{"formula": "tetragonal scheelite BiVO4", "case": "-2% uniaxial deformation along [001]", "xc": "r²SCAN", "average electron effective mass [m0]": 1.14}
{"formula": "In2RuAlO6", "sg": "R-3", "xc": "MACE-MPA-0 (machine-learned potential)", "formation energy [eV per atom]": -1.74}
{"formula": "TiNi4Ga3", "sg": "I4/mmm", "xc": "MACE-MPA-0 (machine-learned potential)", "remark": "without LO-TO splitting", "highest optical phonon frequency at Γ [cm^-1]": 232}
{"formula": "FeCo5Cd2", "sg": "I4/mmm", "xc": "LDA", "net spin moment [μB/atom]": 1.16}
{"formula": "Sc6WO12", "sg": "R-3", "case": "biaxially strained by -2.4% in the (0001) plane", "xc": "r²SCAN", "atomic volume [Å^3/atom]": 11.1, "measured": "unstrained Sc6WO12 (R-3): volume 11.64 Å³/atom (diffraction)"}
{"formula": "ordered Sn0.5Ge0.5O2", "sg": "I-4", "xc": "HSE", "atomic volume [Å^3/atom]": 19.6}
{"formula": "C24H18N6", "sg": "P-1", "case": "biaxially strained by +2.4% in the (010) plane", "xc": "PET-OMat-S+D3(BJ) (machine-learned potential)", "atomic volume [Å^3/atom]": 10.3, "measured": "unstrained C24H18N6 (P-1): volume 10.20 Å³/atom (298 K, diffraction)"}
{"formula": "W5Si3", "sg": "I4/mcm", "case": "P = 6 GPa", "xc": "GGA-PBEsol", "atomic volume [Å^3/atom]": 13.9}
{"formula": "Pb3Cd2S5", "sg": "R-3m", "xc": "r²SCAN", "atomic volume [Å^3/atom]": 24.0}
{"formula": "Si2HCl5", "sg": "P21/c", "xc": "HSE06+D3(BJ)", "calculated lowest direct band-gap energy E_dir [eV]": 6.064, "hole effective mass mh* harmonically averaged over directions [m0]": 2.878}
{"formula": "Ta2Sn3S6Se4", "sg": "P3m1", "case": "at 1.5 GPa", "xc": "HSE", "mean density of states in a window of roughly ±0.4 eV centred on EF [states/eV per atom]": 0.204}
{"formula": "BaHfAsPO8", "sg": "Cm", "xc": "mBJ", "remark": "doubtful", "average electron effective mass [m0]": 1.49}
{"formula": "Ag2ZnSiSe2Te2", "sg": "C2", "xc": "r²SCAN", "remark": "doubtful", "hole effective mass mh* harmonically averaged over directions [m0]": 0.275}
{"formula": "BeCu2GeS4", "sg": "Aem2", "xc": "B3PW91", "photon energy at which the absorption coefficient reaches 10 μm⁻¹ [eV]": 3.113, "reflectance (589 nm) [%]": 22.07, "RI at 589 nm": 2.772, "imaginary part of the refractive index at 589 nm": 0.000, "RI at 193 nm": 2.796, "imaginary part of the refractive index at 193 nm": 1.089}
{"formula": "Zr4RuPd", "sg": "P4/mmm", "xc": "PET-OMat-S (machine-learned potential)", "elastic modulus C44 [GPa]": 52.62, "Poisson's ratio (Voigt–Reuss–Hill average)": 0.329, "speed of sound (longitudinal, polycrystalline) [km s⁻¹]": 4.831, "polycrystalline shear wave velocity [km s⁻¹]": 2.437, "elastic-constant Debye temperature TD [K]": 301.4}
{"formula": "Mg2Ni3Si Laves phase", "case": "-3% uniaxial deformation along [0001]", "xc": "TM", "mean density of states in a window of roughly ±0.2 eV centred on EF [states/eV per atom]": 0.360, "strain energy Es [meV/atom]": 9.483, "uniaxial stress (tension positive) [GPa]": -7.839}